{"formula": "RbICl2", "sg": "R-3m", "xc": "r²SCAN", "mean electronic relative permittivity": 3.186, "long-wavelength refractive index (mean over directions)": 1.785, "birefringence (extraordinary less ordinary index)": 0.482}
{"formula": "Li2Ga2S3Se", "sg": "C2, no. 5", "xc": "GGA-PBEsol", "mean electronic relative permittivity": 5.293, "long-wavelength refractive index (mean over directions)": 2.301}
{"formula": "Ag4TeS7", "sg": "P1, no. 1", "case": "+3.6% (001) biaxial strain", "xc": "GGA-PBEsol", "remark": "doubtful", "mean electronic relative permittivity": 9.553, "long-wavelength refractive index (mean over directions)": 3.091}
{"formula": "Cs2Sr2PBi", "sg": "P4mm, no. 99", "case": "+1.5% (100) biaxial strain", "xc": "GGA-PBEsol", "remark": "doubtful", "mean electronic relative permittivity": 6.697, "long-wavelength refractive index (mean over directions)": 2.588}
{"formula": "ilmenite-type ZnGeO3", "xc": "DFT-LDA", "mean electronic relative permittivity": 4.309, "long-wavelength refractive index (mean over directions)": 2.076, "birefringence (extraordinary less ordinary index)": -0.033}
{"formula": "Ac2NOBr", "sg": "I-4m2, no. 119", "xc": "GGA-PBEsol", "remark": "doubtful", "mean electronic relative permittivity": 5.559, "long-wavelength refractive index (mean over directions)": 2.358}
{"formula": "Zn2SeS", "sg": "Cm, no. 8", "xc": "r²SCAN", "mean electronic relative permittivity": 5.847, "long-wavelength refractive index (mean over directions)": 2.418}
{"formula": "MgTiIrIn", "sg": "F-43m, no. 216", "xc": "GGA-PBEsol", "remark": "doubtful", "mean electronic relative permittivity": 22.42, "long-wavelength refractive index (mean over directions)": 4.735}
{"formula": "KSnS3", "sg": "P-1", "xc": "r²SCAN", "mean electronic relative permittivity": 4.737, "long-wavelength refractive index (mean over directions)": 2.176}
{"formula": "ZnAlPTe", "sg": "R3m, no. 160", "xc": "GGA-PBEsol", "remark": "doubtful", "mean electronic relative permittivity": 8.943, "mean lattice thermal conductivity at 300 K [W/(m K)]": 19.95, "lattice thermal conductivity across the c axis at 300 K [W/(m K)]": 22.08, "lattice thermal conductivity along the c axis at 300 K [W/(m K)]": 15.70, "mean lattice thermal conductivity at 300 K with a single isotope of each element [W/(m K)]": 21.11, "long-wavelength refractive index (mean over directions)": 2.990}
{"formula": "CdBiS2Br", "sg": "C2/m, no. 12", "xc": "GGA-PBEsol", "mean electronic relative permittivity": 9.090, "long-wavelength refractive index (mean over directions)": 3.015}
{"formula": "Cs2Al2Se3S", "sg": "Pm", "xc": "r²SCAN", "mean electronic relative permittivity": 3.248, "long-wavelength refractive index (mean over directions)": 1.802}
{"formula": "CsCd2BO3Cl2", "sg": "R32, no. 155", "xc": "LDA+U", "mean electronic relative permittivity": 2.596, "long-wavelength refractive index (mean over directions)": 1.611, "birefringence (extraordinary less ordinary index)": -0.006}
{"formula": "Sc5GaN6", "sg": "Cm, no. 8", "xc": "r²SCAN", "mean electronic relative permittivity": 6.062, "long-wavelength refractive index (mean over directions)": 2.462}
{"formula": "BaSrCl2Br2", "sg": "P4mm", "xc": "r²SCAN", "mean electronic relative permittivity": 2.942, "long-wavelength refractive index (mean over directions)": 1.715, "birefringence (extraordinary less ordinary index)": -0.003}
{"formula": "Mg2CdZnTe4", "sg": "P-4m2, no. 115", "case": "(110) plane strained biaxially by +3%, remaining dimensions unchanged", "xc": "LDA+U", "remark": "doubtful", "mean electronic relative permittivity": 7.207, "long-wavelength refractive index (mean over directions)": 2.684}
{"formula": "Tl3NbO4", "sg": "Imm2, no. 44", "case": "pressure: 2 GPa", "xc": "GAM", "mean electronic relative permittivity": 5.320, "long-wavelength refractive index (mean over directions)": 2.307}
{"formula": "In4GaAl3P8", "sg": "I-4m2, no. 119", "xc": "GGA-PBEsol", "remark": "doubtful", "mean electronic relative permittivity": 9.907, "mean lattice thermal conductivity at 300 K [W/(m K)]": 29.93, "lattice thermal conductivity across the c axis at 300 K [W/(m K)]": 30.83, "lattice thermal conductivity along the c axis at 300 K [W/(m K)]": 28.13, "mean lattice thermal conductivity at 300 K with a single isotope of each element [W/(m K)]": 30.11, "long-wavelength refractive index (mean over directions)": 3.147}
{"formula": "Au2In2S3Se", "sg": "C2, no. 5", "xc": "GGA-PBEsol", "remark": "doubtful", "mean electronic relative permittivity": 9.440, "long-wavelength refractive index (mean over directions)": 3.072}
{"formula": "Na2YSbTe4", "sg": "P2/m, no. 10", "case": "at the lattice parameters of Na2LaSbTe4", "xc": "r²SCAN+D3(BJ)-ATM", "mean electronic relative permittivity": 9.374, "long-wavelength refractive index (mean over directions)": 3.062}
{"formula": "LuAgSSe", "sg": "R-3m, no. 166", "case": "(11-20) plane strained biaxially by +3%, remaining dimensions unchanged", "xc": "GGA-PBEsol", "remark": "doubtful", "mean electronic relative permittivity": 9.005, "long-wavelength refractive index (mean over directions)": 3.001}
{"formula": "LaTiTaO6", "sg": "P-31c, no. 163", "xc": "HLE16", "mean electronic relative permittivity": 5.354, "long-wavelength refractive index (mean over directions)": 2.314, "birefringence (extraordinary less ordinary index)": -0.221}
{"formula": "ZrPbO4", "sg": "I4_1/a, no. 88", "xc": "GGA-PBEsol", "mean electronic relative permittivity": 6.954, "long-wavelength refractive index (mean over directions)": 2.637}
{"formula": "Cs3KH4O4", "sg": "P1, no. 1", "xc": "r²SCAN+D3(BJ)", "mean electronic relative permittivity": 2.664, "long-wavelength refractive index (mean over directions)": 1.632}
{"formula": "altaite (PbTe)", "case": "under uniaxial strain of +3.6% in the [111] direction", "xc": "SG4", "remark": "doubtful", "mean electronic relative permittivity": 30.07, "long-wavelength refractive index (mean over directions)": 5.484, "lab value": "unstrained PbTe (Fm-3m): electronic permittivity = 33 (300 K), refractive index = 5.5 (infrared)"}
{"formula": "Li2YSbTeSe3", "sg": "Pm, no. 6", "xc": "r²SCAN", "mean electronic relative permittivity": 8.823, "long-wavelength refractive index (mean over directions)": 2.970}
{"formula": "CsRbK4Te2H2", "sg": "I4/mmm", "case": "-4.5% uniaxial strain along [110]", "xc": "AK13", "mean electronic relative permittivity": 3.062, "long-wavelength refractive index (mean over directions)": 1.750}
{"formula": "Zn2SnO4", "sg": "I-42m", "xc": "GAM", "mean electronic relative permittivity": 4.015, "long-wavelength refractive index (mean over directions)": 2.004, "lab value": "Zn2SnO4 (Fd-3m): electronic permittivity = 4.06 (film, optical reflectance), refractive index = 2"}
{"formula": "AgAl3Sb2Te2", "sg": "P-4m2", "xc": "GGA-PBEsol", "remark": "doubtful", "mean electronic relative permittivity": 10.83, "mean lattice thermal conductivity at 300 K [W/(m K)]": 4.366, "lattice thermal conductivity across the c axis at 300 K [W/(m K)]": 5.464, "lattice thermal conductivity along the c axis at 300 K [W/(m K)]": 2.171, "mean lattice thermal conductivity at 300 K with a single isotope of each element [W/(m K)]": 4.415, "long-wavelength refractive index (mean over directions)": 3.291}
{"formula": "Cu2ZnCdV2O8", "sg": "C2/m, no. 12", "case": "(001) plane strained biaxially by +4.5%, remaining dimensions unchanged", "xc": "GGA-PBEsol", "remark": "doubtful", "mean electronic relative permittivity": 6.464, "long-wavelength refractive index (mean over directions)": 2.542}
{"formula": "CuIrSnS4", "sg": "Imma", "xc": "GGA-PBEsol", "remark": "doubtful", "mean electronic relative permittivity": 11.81, "mean lattice thermal conductivity at 300 K [W/(m K)]": 8.670, "mean lattice thermal conductivity at 300 K with a single isotope of each element [W/(m K)]": 8.817, "long-wavelength refractive index (mean over directions)": 3.437}
{"formula": "KRbIn2As2O", "sg": "Cm, no. 8", "xc": "GGA-PBEsol", "remark": "doubtful", "mean electronic relative permittivity": 7.795, "long-wavelength refractive index (mean over directions)": 2.792}